Computed values

rhombohedral Mo4Te3 [R-3m] by r2SCAN+rVV10 -> density of states within about 0.2 eV of the Fermi level 0.721 states/eV per atom
tetragonal KSnO3 [P4mm], +1.8% [100]/[001] shear strain by LDA -> density of states within about 0.2 eV of the Fermi level 0.987 states/eV per atom
rhombohedral CdV2SnO6 [R3] by PBEsol -> volume 12.1 Å³ per atom
Mo5Ge3 [P63/mcm] by PBEsol -> theoretical band gap 0.00 eV; vs experiment: Mo5Ge3 (I4/mcm): band gap = 0 eV (metallic, no gap)
orthorhombic PbTiO2S [Pmm2], under 9 GPa by PBE -> theoretical smallest direct gap 0.401 eV
hexagonal H2CdO2, biaxial ε∥ = +0.5%, (0001) plane by PBE+D3(BJ) -> theoretical band gap 1.66 eV; vs experiment: H2CdO2 (P-3m1): band gap = 4.45 eV (nanostructure, 40 nm, optical absorption)
cubic perovskite PbVO3 by revPBE (remark: doubtful) -> largest spin moment on one atom 0.660 μB
kagome FeGe by r2SCAN -> theoretical band gap 0.00 eV; vs experiment: band gap = 0 eV (hexagonal kagome (CoSn type), metallic, no gap)
rhombohedral HfSn3S8 [R-3m], biaxial ε∥ = +0.5%, (0001) plane by PBE0@PBE -> theoretical band gap 2.25 eV
hexagonal Ge3Si3N8 [P-6], uniaxial strain ∥ [0001]: +2% by PBE+D3(BJ) -> hole mass (harmonic mean over directions) 1.179 m_e
monoclinic Cd3PbS2Se2 [Pm] by PET-OMat-S (machine-learned potential) -> lowest optical phonon at the zone centre (negative if imaginary) 26.66 cm⁻¹
trigonal In2GaN3 [P-3m1], biaxial ε∥ = +2.25%, (10-10) plane by PET-OMAD-S (machine-learned potential) -> lowest optical phonon at the zone centre (negative if imaginary) -112.5 cm⁻¹
monoclinic SnCdSeTe [Pm] by r2SCAN -> density of states within about 0.2 eV of the Fermi level 0.162 states/eV per atom
MoS2, sheet by LDA -> mean in-plane Young's modulus of the sheet 138.4 N/m
hexagonal GaAs [P63mc], at the lattice parameters of InAs by PBE -> lowest optical phonon at the zone centre (negative if imaginary) 61.16 cm⁻¹
tetragonal Hf3ZrO8 [P-4m2] by PBEsol -> lowest optical phonon at the zone centre (negative if imaginary) 38.81 cm⁻¹, mean electronic relative permittivity 5.249, long-wavelength refractive index (mean over directions) 2.291, birefringence (extraordinary less ordinary index) -0.110
beta-Si3N4 by PBE+D3 -> theoretical smallest direct gap 4.302 eV; vs experiment: Si3N4 (γ, spinel, Fd-3m): band gap = 5.05 eV
rhombohedral GeSi3 [R3m], under 4 GPa by GW (G₀W₀@PBE) -> theoretical band gap 0.97 eV
monoclinic In6AlPAs6 [Cm] by SevenNet-0+D3(BJ) (machine-learned potential) -> bulk modulus 53 GPa
trigonal GeReS2Se2 [P3m1] by RPBE -> density of states within about 0.2 eV of the Fermi level 0.547 states/eV per atom, spin polarisation near the Fermi level 62.49 %, largest spin moment on one atom 0.658 μB
cubic Ga4SbAs3 [P-43m] by PET-MAD-S 1.6+D3(BJ) (machine-learned potential) -> bulk modulus 61 GPa
rhombohedral ZnSnSbBi [R3m] by PBE -> density of states within about 0.2 eV of the Fermi level 0.498 states/eV per atom, mean Fermi velocity 8.411 10⁵ m/s
monoclinic Al2PAs [Pm] by GFN1-xTB (tight binding) -> energy relative to the Cm order -0.516 meV/atom
orthorhombic ZrGeO4 [Cmmm], at the lattice parameters of TiGeO4 by PBE -> lowest optical phonon at the zone centre (negative if imaginary) -80.39 cm⁻¹
orthorhombic AuSn8Sb [C222], biaxial ε∥ = +1.5%, (100) plane by PBE -> theoretical band gap 0.00 eV
tetragonal LiAg2PS4 [I-42m] by LAK -> hole mass (harmonic mean over directions) 1.058 m_e
Mo6PtNi [P4/mmm] by vdW-DF-cx -> density of states within about 0.2 eV of the Fermi level 0.823 states/eV per atom
trigonal Ru2RhPt [P3m1], uniaxial strain ∥ [1-100]: -1.2% by PBEsol -> mean transverse strain 0.341 %
rhombohedral InGaNSb [R3m] by PET-OMat-S (machine-learned potential) -> formation energy 0.11 eV per atom
HfTaMoC3 [P3m1] by r2SCAN -> density of states within about 0.2 eV of the Fermi level 0.388 states/eV per atom
Li3Au3PAs [P3m1] by PBEsol -> volume 16.4 Å³ per atom
WC-type MoP, -2.25% equibiaxial strain in (0001), other strain components zero by PBE -> density of states within about 0.2 eV of the Fermi level 0.360 states/eV per atom, mean Fermi velocity 6.610 10⁵ m/s, energy relative to the unstrained cell 23.09 meV/atom, mean in-plane stress, positive in tension -11.64 GPa